At the DFT (LDA) level, zinc-blende SiGe (space group F-43m) (+2% biaxial strain in the (110) plane) shows a calculated VBM–CBM gap of 0.29 eV. As measured, Si0.5Ge0.5 (alloy, amorphous) has an optical gap of 1.43 eV (film, hydrogenated a-Si,Ge:H, about 50 at.% Ge, magnetron sputtered, Tauc plot).
According to hybrid DFT (HSE06), GaAl2N3 (space group I-4m2) has a calculated VBM–CBM gap of 4.48 eV. When GaAl2N3 (alloy, P63mc) is measured, the band gap is 4.87 eV (film, optical transmittance and reflectance).
At the sX-LDA level, ordered Zr₀.₅Ti₀.₅PtSi (space group P4̄m2, no. 115) (-4.5% (001) biaxial strain) shows a calculated VBM–CBM gap of 1.02 eV.
At the vdW-DF3-opt1 level, NbV₂C (space group Cmcm, no. 63) shows a calculated VBM–CBM gap of 0.00 eV.
According to hybrid DFT (HSE06), AgIn₄AlSe₈ (space group P4̄2m, no. 111) has a calculated VBM–CBM gap of 1.35 eV.
According to r²SCAN+D3(BJ), Hf₃Te₂ (space group I4/mmm, no. 139) (+0.75% (001) biaxial strain) has a calculated VBM–CBM gap of 0.00 eV.
At the BEEF-vdW level, Ta₂Mo₃IrAl₂ (space group P4mm, no. 99) shows a calculated VBM–CBM gap of 0.00 eV.
At the GW (G0W0@HSE06) level, Ba₂InO₃Br (space group P4/nmm, no. 129) (+1% (001) biaxial strain) shows a calculated VBM–CBM gap of 3.59 eV.
At the r²SCAN+rVV10 level, Ga₂AlNP₂ (space group I4̄m2, no. 119) (+1.5% uniaxial deformation along [001]) shows a calculated VBM–CBM gap of 0.91 eV.
At the GW (G0W0@r²SCAN) level, CdAl2SeTe3 (space group P1) shows a calculated VBM–CBM gap of 2.89 eV.
According to PBE0, CsK₂CeCl₆ (space group R3, no. 146) has a calculated VBM–CBM gap of 5.71 eV.
According to DFT (r2SCAN), Zr₂P (space group P4/nmm, no. 129) has a calculated VBM–CBM gap of 0.00 eV.
At the HSEsol+SOC level, Tl₃H₂F (space group Immm, no. 71) (under 1.5 GPa) (remark: doubtful: it relaxed to a cell whose proportions differ from the given one's by over 8%) shows a calculated VBM–CBM gap of 0.00 eV.
According to DFT-PBEsol, Ag2TiCrS4 (space group P2/m) (on the lattice of Na2TiCrS4) has a calculated VBM–CBM gap of 0.00 eV.
At the LAK level, α-AgGaO2 (space group R-3m) (-1% biaxial strain in the (0001) plane) shows a calculated VBM–CBM gap of 1.20 eV. Measurements on unstrained AgGaO2 (α, delafossite, R-3m) find a band gap of 2.38 eV.
At the BLYP level, Sc₂Co (space group I4/mcm, no. 140) shows a calculated VBM–CBM gap of 0.00 eV.